Simulation summary

triclinic Li5Ca9(BO3)7F2 [P1] / DD-r2SCANH / minimum direct energy gap less the fundamental gap with the dielectric-dependent hybrid DD-r²SCANH 0.00 eV
hexagonal Y2Zn3P4 [P6_3/mmc], temperature: 300 / r2SCAN / phonon thermal conductivity κph in the direction where it is highest, from the Boltzmann equation with r2SCAN at 300 K 9.02 W/m·K / directionally averaged lattice thermal conductivity κl at 300 K for a monoisotopic composition (Peierls–Boltzmann equation, r2SCAN) 7.17 W/m·K / four-phonon contribution to the total scattering rate of heat-carrying phonons at 300 K (BTE, r2SCAN) 10 % / thermal-conductivity-weighted median phonon mean free path at 300 K from r2SCAN BTE calculations 33.6 nm
tetragonal LiReO4 (lithium rhenate(VII)) [I4_1/a] / r2SCAN (remark: without LO-TO splitting) / ω_max(Γ) 992 cm-1
rhombohedral Mg2CdMoO6 [R3] / HSE06 / calculated Eg 3.59 eV
hexagonal Hf3HgB4 [P-6m2] / r2SCAN / formation energy -0.83 eV/atom
Mg3O2(OH)2 [P-3m1] / the static χ⁽²⁾, static, by perturbation theory / largest static nonlinear optical coefficient d for parallel polarisations 0.00 pm/V / powder average of the second-order non-linear coefficient d at zero frequency 0.00 pm/V
orthorhombic VWP2 [Imm2], wavelength: 633, thickness: 10 / PBEsol, for the best-conducting or the mean polarisation / ħω_p of the lowest plasmon (most conductive polarisation or polarisation average) 22.17 eV
trigonal Hf3ZnC2 [P-3m1] / PBE / net spin moment 0.00 μB/atom
anti-CdI2-type ditantalum carbide / r2SCAN+rVV10 / transport spin polarization (negative if minority spins dominate) 0.0 % / root-mean-square band velocity at EF 6.33 10⁵ m/s / lowest Drude plasma frequency in any crystal direction 3.79 eV / bulk resistivity times mean free path, ρ0λ 21.9 10⁻¹⁶ Ω m² / best-axis resistivity scaling figure of merit ρ0 × λ 19.3 10⁻¹⁶ Ω m² / highest ρλ among the transport axes 23.4 10⁻¹⁶ Ω m²
LiNbN2 [P63/mmc] / r2SCAN / electron effective mass 0.56 m0
Ca2Pd2In [C2/c] / r2SCAN+rVV10 / crystal density 6.00 g cm⁻³ / signed distance to the hull of all other phases (positive above) -35 meV per atom / cohesion energy 3.94 eV/atom / Fermi-level density of states 0.28 per eV per atom
rhombohedral ordered Mg0.5Zn0.5O [R-3m] / r2SCAN / electron effective mass 0.32 m0
orthorhombic LuAlF6 [Pca2_1] / r2SCAN / average volume per atom 14.1 Å³/atom
cubic Na4Te3 [I-43d] / r2SCAN+rVV10 / crystal density 3.90 g cm⁻³ / signed distance to the hull of all other phases (positive above) 181 meV per atom / cohesion energy 2.50 eV/atom / Fermi-level density of states 0.62 per eV per atom
rhombohedral Zr2NCl2 [R-3m] / r2SCAN+rVV10 / net spin moment 0.00 μB/atom
Tl4TiS4 [P21/c] / HSE06 / calculated Eg 2.96 eV
monoclinic Sr(IO3)2·H2O [C2/c] / r2SCAN / crystal density 4.53 g cm⁻³ / signed distance to the hull of all other phases (positive above) 5 meV per atom / cohesion energy 3.51 eV/atom
trigonal Ca3Au4P4 [P-3m1] / r2SCAN+rVV10 / transparency bandwidth above the lowest plasmon energy 0.00 eV / spectral width of the hyperbolic region 0.38 eV / chroma in the L*a*b* color space 13 / CIE 1976 lightness (L*) 72 / a* value -12 / b* (yellowness/blueness) 5
rhombohedral chromium sesquiselenide [R-3] / r2SCAN / maximum on-site magnetic moment 3.03 μB / μ0M 0.68 T / absolute DOS spin polarization at EF 100 % / ferromagnetic stabilization energy relative to the lowest competing magnetic order 15 meV per magnetic atom; vs observed: ordered moment 2.6 μB (for Cr, 6.5 K, quoted from the magnetic structure study of Adachi et al.)
rhombohedral Mg2TeI2 [R-3m] / HSE06+D3 / net spin moment 0.00 μB/atom
TlSn2Sb [P4/mmm] / r2SCAN+rVV10 / crystal density 8.17 g cm⁻³ / cohesion energy 2.89 eV/atom / Fermi-level density of states 0.439 per eV per atom
hexagonal Hf2S (dihafnium sulfide) [P6_3/mmc] / PBEsol with the coupling to phonons / electronic specific heat coefficient γ 3.99 mJ/(mol K²)
triclinic Hg2Si2O5 [P1] / HSE06 / calculated direct band gap 4.60 eV / crystal density 5.25 g cm⁻³
cubic AuIn2 [Fm-3m] / r2SCAN, for the best-conducting or the mean polarisation / ħω_p of the lowest plasmon (most conductive polarisation or polarisation average) 10.09 eV
orthorhombic TiNi3P2 [Pmn2_1] / PBEsol / transport spin polarization (negative if minority spins dominate) 0.0 %
orthorhombic SnO (tin(II) oxide) [Pmc2_1] / r2SCAN, of the electrons alone / double refraction 0.269 / refractive index 2.635; vs observed: SnO (P4/nmm): refractive index 2.78 (at 589 nm)
La3PdIn5 [P-62m] / r2SCAN / formation energy -0.75 eV/atom
TlPaOBr4 [C2/m] / r2SCAN+rVV10 / maximum zone-center phonon frequency without the nonanalytic correction 425 cm-1 / frequency of the most intense Raman mode in the 120–400 cm⁻¹ range 193 cm-1 / dS/dΩ of the strongest Raman line within 120–400 cm⁻¹ 597.7 10⁻⁹ per cm and steradian / combined scattering efficiency of all Raman peaks from 120 to 400 cm⁻¹ (longitudinal optical phonons omitted) 599.6 10⁻⁹ per cm and steradian / area of the most intense Raman band in the 120–400 cm⁻¹ range as a percentage of the full-spectrum area 36 %
hexagonal HCl (hydrogen chloride) [P6_3/m] / r2SCAN+rVV10 / calculated direct band gap 6.21 eV
LiLu2CuTe4 [P-1] / r2SCAN+rVV10 / average volume per atom 27.6 Å³/atom
low-temperature orthorhombic sodium cyanide [Pmmn] / HSE06 / ε_inf 2.14 / frequency of the softest optical mode at the Brillouin-zone center -28 cm-1 / highest zone-centre vibrational frequency including the LO shift 2195 cm-1
tetragonal Sr2BiH [P4/nmm] / r2SCAN / average volume per atom 28.3 Å³/atom